## In₃GaPSb₃ (space group R3m, no. 160), under 1.5 GPa pressure
r2SCAN results
calculated band-gap energy: 0.0 eV

## HfV2Rh9 (space group P-3m1), -0.8% biaxial strain in the (0001) plane
MACE-MPA-0 (machine-learned potential) results
volume per atom: 14 A^3/atom

## MgAg₂SnS₄ (space group P-42m, no. 111), (001) plane strained biaxially by -3%
PET-OMat-S (machine-learned potential) results
volume per atom: 24 A^3/atom

## Ca₆SnO₈ (space group Fm-3m, no. 225)
r2SCAN results
calculated lowest direct band-gap energy E_dir: 3.890 eV

## H₂InI₅ (space group P1, no. 1)
LDA results
remark: doubtful: it includes the strain energy of another functional's geometry
formation energy per atom: -0.5 eV per atom

## Pt3GeSi2 (space group Cm)
r2SCAN results
volume per atom: 16 A^3/atom

## InAlBSb3 (space group Cm)
PBEsol results
formation energy per atom: 0.2 eV per atom

## tetragonal SiS2 (space group I-42d), +1% uniaxial strain along [100], other dimensions held
PET-OMat-S (machine-learned potential) results
strain energy per atom: 0.326 meV atom⁻¹
stress along the uniaxial loading direction (positive for tension): 0.462 GPa

## AgIn3Sb2Te2 (space group P-4m2)
PET-OMAD-S+D3(BJ) (machine-learned potential) results
bulk modulus B0: 48 GPa

## CaPbTeBr₂ (space group P2/m, no. 10)
LDA results
average electron effective mass: 0.32 m0

## cubic Laves phase SrPd₂
MS-PBEl results
volume per atom: 20 A^3/atom
lab value: volume = 19.97 Å³/atom (diffraction)

## Sr₂Sc₂O₅ (space group C2/m, no. 12)
LMBJ results
remark: doubtful
average electron effective mass: 2.56 m0

## LaAuZnGa₂ (space group I-4m2, no. 119)
PBEsol results
N(E) within ~0.2 eV of EF: 0.367 states/eV per atom
Voigt–Reuss–Hill shear modulus: 42.64 GPa
Young's modulus E in the Hill approximation: 111.1 GPa
elastic constant C11: 156.8 GPa
elastic constant C12: 40.28 GPa
elastic constant C13: 77.60 GPa

## bixbyite In2O3 (space group Ia-3), -1.5% biaxial strain in the (111) plane
PBEsol results
frequency of the lowest Γ-point optical mode (negative values denote imaginary frequencies): 93.32 cm⁻¹

## Mg₂Zn₃CdSe₆ (space group P1, no. 1)
HSE06 results
remark: doubtful: it includes the strain energy of another functional's geometry
ΔH_mix relative to MgZn₂Se₃ (Cmc21) and MgCd₂Se₃ (Cmc21): 3.886 meV atom⁻¹

## AgCNS (space group C2/c, no. 15), applied [010]–[100] shear of +4.5%
PBEsol results
average nearest-neighbour interatomic distance: 1.524 Å
shortest bond length from Ag to its first coordination sphere: 2.088 Å
maximum distance from Ag to its first-shell neighbors: 2.113 Å

## PtNiGe₂Si₂ (space group R-3m, no. 166), -1.2% [0001] uniaxial strain
PBEsol results
remark: without LO-TO splitting
highest optical phonon frequency at Γ: 306 cm⁻¹

## Ti₂IrRh₃Sn₂ (space group C222, no. 21)
r2SCAN+SOC results
volume per atom: 16 A^3/atom

## In₂Ga₂N₃As (space group Pmm2, no. 25)
PET-OMat-S (machine-learned potential) results
frequency of the lowest Γ-point optical mode (negative values denote imaginary frequencies): 62.64 cm⁻¹

## Ag₄Au₂TaNbS₈ (space group P-4m2, no. 115)
PBEsol results
aggregate shear-wave velocity VS: 1.729 km/s
Debye temperature from elastic constants: 194.2 K

## ZrNi₂In (space group P6₃/mmc, no. 194)
PBEsol results
room-temperature resistivity: 19 micro-ohm cm

## Ba5Ga (space group P4/mmm)
r2SCAN results
calculated density: 3.830 g cm⁻³
average nearest-neighbour interatomic distance: 3.875 Å
a: 4.226 Å
c: 18.36 Å
mean first-shell distance ⟨R⟩ for the Ba site: 4.376 Å

## In₃Ga₂P₃As₂ (space group R3m, no. 160)
r2SCAN results
calculated band-gap energy: 0.4 eV

## Ca₃MgTe₄ (space group P-43m, no. 215)
PBEsol results
bulk modulus B0: 29 GPa

## K₄H₃F (space group I4/mmm, no. 139)
PBEsol results
formation energy per atom: -0.8 eV per atom

## Zr₄PdAu (space group I422, no. 97), in the Zr₄PdCu lattice
PET-OMAD-S (machine-learned potential) results
remark: without LO-TO splitting
highest optical phonon frequency at Γ: 289 cm⁻¹

## ScAlWO6 (space group P-31c)
BEEF-vdW results
remark: doubtful
average electron effective mass: 1.14 m0

## Ru₂Al (space group P-3m1, no. 164), in the Cu₂Al lattice
PBEsol results
calculated band-gap energy: 0.0 eV

## In₂GeTe (space group I-42d, no. 122), (001) biaxial strain, ε∥ = +1.6%, ε⊥ = 0
SG4 results
strain energy per atom: 4.276 meV atom⁻¹
mean biaxial stress (tension positive): 1.371 GPa

## Hf₅AlC₂ (space group P-6m2, no. 187)
PET-OMAD-S (machine-learned potential) results
volume per atom: 17 A^3/atom

## CaZrPbO₅ (space group P-1, no. 2), -1.2% [100] uniaxial strain
r2SCAN results
static k value: 30

## La₂LuAlS₆ (space group R3, no. 146)
LDA results
calculated band-gap energy: 1.9 eV